Simulation summary

monoclinic Ru5GeSi2 (space group P2/m, #10)
functional: MACE-MPA-0 (machine-learned potential)
heat of formation: -0.4 eV per atom

cubic intermetallic RuNi2Cd (space group Fm-3m, #225)
functional: PBE
net magnetic moment μ: 0.6 μB per atom

Pb4SnTe5 (space group C2/m), +0.5% biaxial strain in the (100) plane
functional: PBEsol
conduction-band effective mass: 0.12 m_0

tetragonal lanthanum rhodium indium antimonide LaRh2InSb (space group I4mm, #107)
functional: MACE-MPA-0 (machine-learned potential)
heat of formation: -0.7 eV per atom

tetragonal TiSi3O8 (space group P-4m2, #115), uniaxial ε_[001] = +2%, ε⊥ = 0
functional: r²SCAN
remark: doubtful
conduction-band effective mass: 3.75 m_0

tetragonal intermetallic PtCu (space group P4/mmm, #123), at 3 gigapascals
functional: r²SCAN
electronic DOS in a window of about ±0.2 eV centered on the Fermi energy: 0.778 states/eV per atom
avg. Fermi velocity vF: 4.460 10⁵ m/s

tetragonal ordered Zr0.5Ti0.5N (space group P4/mmm, #123), at 6 gigapascals
functional: r²SCAN
remark: without LO-TO splitting
highest phonon wavenumber at q = 0 (without LO–TO splitting): 587 cm⁻¹

orthorhombic ordered Ge0.5Si0.5O2 (space group Cmmm, #65), +3% shear deformation between [010] and [100]
functional: LDA
E_strain: 1.938 meV atom⁻¹
tangential stress: 2.461 GPa

Ti2Pt2GeSi (space group R3m), +2% biaxial strain in the (11-20) plane
functional: PW91
hole eff. mass (directional harmonic avg.): 0.674 m_0

Al2InGaO6 (space group P-3m1), +1.5% uniaxial strain along [0001]
functional: LDA
conduction-band effective mass: 0.29 m_0

Sr2RuSnO6 (space group I4/m)
functional: LDA
remark: not the ground state
heat of formation: -2.5 eV per atom

trigonal MoWSeTe2S (space group P3m1, #156), +1.5% (0001) biaxial strain, out-of-plane dimension fixed
functional: PBEsol
remark: doubtful: it includes the strain energy of another functional's geometry
E_strain: 7.157 meV atom⁻¹

monoclinic manganese cobalt antimonide MnCoSb6 (space group C2/m, #12)
functional: PET-OMat-S (machine-learned potential)
remark: without LO-TO splitting
highest phonon wavenumber at q = 0 (without LO–TO splitting): 259 cm⁻¹

wurtzite InN (space group P63mc)
functional: SevenNet-l3i5 (machine-learned potential)
remark: without LO-TO splitting
highest phonon wavenumber at q = 0 (without LO–TO splitting): 554 cm⁻¹
experiment: InN (F-43m): highest zone-centre phonon = 457 cm⁻¹ (film, Raman scattering)

WNbO4 (space group Pmmm)
functional: r²SCAN
remark: doubtful: it includes the strain energy of another functional's geometry
heat of formation: -2.3 eV per atom

orthorhombic manganese tin sulfide Mn2SnS4 (space group Cmmm, #65), +2.4% (001) biaxial strain, out-of-plane dimension fixed
functional: PBEsol
mean nearest-neighbour (NN) spacing: 2.561 Å
shortest center-to-vertex distance in the S coordination polyhedron: 2.555 Å
first-shell S bond distance (max.): 2.613 Å

orthorhombic Ga3As2Sb (space group Imm2, #44), (100)-plane biaxial strain: -2%
functional: PBEsol
V/N: 24 Å3/atom

tetragonal intermetallic MnFeCo6 (space group P4/mmm, #123)
functional: MEAM (force field)
remark: without LO-TO splitting
highest phonon wavenumber at q = 0 (without LO–TO splitting): 293 cm⁻¹

monoclinic zirconium molybdenum telluride ZrMo3Te8 (space group Pm, #6)
functional: vdW-DF-C09
electronic DOS in a window of about ±0.4 eV centered on the Fermi energy: 0.530 states/eV per atom

monoclinic lead silicide PbSi11 (space group Cm, #8)
functional: PBEsol
electronic DOS in a window of about ±0.4 eV centered on the Fermi energy: 0.081 states/eV per atom

orthorhombic SnGeSi2O8 (space group Pmmm, #47), [010] axis strained uniaxially by +2.4%
functional: PBEsol
conduction-band effective mass: 0.29 m_0

trigonal intermetallic SrAl2Ga2 (space group P-3m1, #164)
functional: PBE
remark: doubtful: the k-mesh, or the interpolation on it, may be too coarse
density: 3.760 g/cm3
mean nearest-neighbour (NN) spacing: 2.765 Å
lattice parameter along the a axis: 4.215 Å
c-axis lattice parameter: 8.065 Å
mean Ga-site bond distance (CN = 4): 2.673 Å

Fe2CoPt (space group Pmm2), -0.8% biaxial strain in the (001) plane
functional: PBE
first-shell Co bond distance (max.): 3.028 Å

trigonal lead mercury telluride PbHgTe2 (space group P3m1, #156)
functional: HSEsol
computed band gap: 0.8 eV

monoclinic MgGeO2 (space group Cm, #8)
functional: LDA
hole eff. mass (directional harmonic avg.): 1.812 m_0

hexagonal boron nitride (BN) (space group P-6m2, #187)
functional: GFN1-xTB (tight binding)
V/N: 9 Å3/atom
experiment: BN (F-43m): volume = 5.91 Å³/atom (diffraction)

monoclinic hafnium zirconium titanium oxide HfZr2TiO8 (space group Pm, #6), uniaxial ε_[100] = +3.6%, ε⊥ = 0
functional: PBE+U
hole eff. mass (directional harmonic avg.): 2.946 m_0

rhombohedral manganese cobalt silicide Mn4Co11Si5 (space group R-3m, #166)
functional: PBE
V/N: 11 Å3/atom

orthorhombic indium gallium arsenide In2GaAs3 (space group Imm2, #44), lattice parameters set to In2GaSb3 values
functional: PET-MAD-S 1.6 (machine-learned potential)
bulk modulus: 19 GPa

orthorhombic ordered Zr0.5Ti0.5O2 (space group Pmmn, #59)
functional: PBE
conduction-band effective mass: 0.97 m_0

rhombohedral scandium indium aluminum nitride Sc2In2Al3N7 (space group R3m, #160), (0001)-plane biaxial strain: -2%
functional: PBEsol
hole eff. mass (directional harmonic avg.): 0.610 m_0
E_strain: 14.29 meV atom⁻¹
average of the two in-plane principal stresses (tension taken as positive): -11.20 GPa

RhCd2 (space group P4/mmm), +1.6% biaxial strain in the (001) plane
functional: PBEsol
remark: without LO-TO splitting
highest phonon wavenumber at q = 0 (without LO–TO splitting): 219 cm⁻¹